DFT results

With r²SCAN, we obtain for caesium tellurite (Cs2TeO3) [P-3, #147] a V/N of 26.6 Å³/atom.
In the lab, CsPbF3 (Pm-3m) shows a volume of 21.77 Å³/atom (diffraction). With r²SCAN, we obtain for CsPbF3 [Pnma] a V/N of 22.2 Å³/atom.
With r²SCAN, we obtain for ScCoH4 [Cmcm, #63] a formation energy of -0.43 eV/atom.
With GGA-PBEsol, we obtain for LaThB2N2 [Amm2, #38] an electrical resistivity at 300 K of 10.8 μΩ-cm.
With evGW0, we obtain for potassium germanium tribromide (KGeBr3) [R3c, #161] a calculated E_gap of 3.22 eV.
With r²SCAN, we obtain for PdSi5P4 [I-4, #82] a high-frequency dielectric constant of 15.98.
Calculations on ScSnO(BO3) [Pnma, #62] with r2SCAN+rVV10 yield a formation energy of -2.70 eV/atom.
Calculations on Na2YbCdSb2 [Pmc21] with HSE yield a calculated minimum direct band gap of 0.85 eV.
Calculations on CsNaH2 [P4/nmm, #129] with r2SCAN+rVV10 yield a formation energy of -0.30 eV/atom.
Calculations on CaAg2S2 [P-3m1, #164] with r²SCAN yield a high-frequency dielectric constant of 6.45, a minimum optical vibrational frequency of 79 cm^-1, a maximum zone-center phonon frequency with LO-TO splitting of 293 cm^-1 and an in-phase vibration frequency of Ag and its periodic replicas of 79 cm^-1.
Calculations on HfCo3B2 [P6/mmm, #191] with GGA-PBEsol yield a formation energy of -0.65 eV/atom.
With GGA-PBEsol, we obtain for Pd6CdPb [Fm-3m, #225] a formation energy of -0.27 eV/atom.
With GGA-PBE, we obtain for MgMnB4 [Cmmm, #65] a formation energy of -0.27 eV/atom.
Experimentally, ZnInGaO4 (amorphous) has a density of 5.9 g/cm³ (film, X-ray reflectivity). With r²SCAN, we obtain for IGZO (ZnInGaO4) [R3m, #160] a density of 6.40 g/cm3, an E_hull (compound itself excluded from the hull) of 22 meV atom⁻¹ and a crystal binding energy relative to isolated atoms of 4.46 eV/atom.
Calculations on NaBi3O4I2 [Amm2, #38] with HSE yield a calculated minimum direct band gap of 3.11 eV, a density of 7.46 g/cm3 and an E_hull (compound itself excluded from the hull) of -23 meV atom⁻¹.
Calculations on NaBaSi2O6 [P4/mmm, #123] with r²SCAN yield a V/N of 10.3 Å³/atom.
With r²SCAN, we obtain for ErNb4C5 [R-3m] a bulk modulus of 272 GPa.
With r²SCAN, we obtain for Mg5HgGa3Al [P4mm, #99] a formation energy of -0.10 eV/atom.
Calculations on Ra2YNbO6 [Fm-3m] with r²SCAN yield a magnetization M of 0.00 μ_B/atom.
With Boltzmann equation in PET-MAD (on a structure that the potential relaxed and DFT didn't), we obtain for TiRuTe [F-43m, #216] (temperature: 300) an average lattice thermal conductivity at room temperature from the Boltzmann transport equation with a machine-learned potential of 18.60 W m⁻¹ K⁻¹, a highest principal lattice thermal conductivity at room temperature from the Peierls–Boltzmann equation with a machine-learned force field of 18.60 W m⁻¹ K⁻¹, a lowest directional lattice thermal conductivity at room temperature from the Boltzmann transport equation with a machine-learning interatomic potential of 18.6 W m⁻¹ K⁻¹, a highest-to-lowest directional ratio of lattice thermal conductivity κl at room temperature obtained by solving the BTE with a machine learning potential (MLP) of 1.00, a MLIP-BTE average κ_lat at room temperature with no isotope scattering of 19.70 W m⁻¹ K⁻¹ and an average fractional linewidth Γ/ω at room temperature from the phonon BTE with an ML potential of 0.3 %.
With anisotropic Eliashberg theory in PBEsol, we obtain for alpha-titanium carbosilicide a critical temperature within the anisotropic Migdal–Eliashberg formalism of 0.0 K.
With r²SCAN, we obtain for Li2TlSn [Fm-3m, #225] a magnetization M of 0.00 μ_B/atom.
Calculations on Rb2Au4Pb [F-43m, #216] with GGA-PBE yield a calculated E_gap of 0.00 eV.
Calculations on MgCdSn2O6 [R3, #146] with HSE yield a V/N of 12.1 Å³/atom.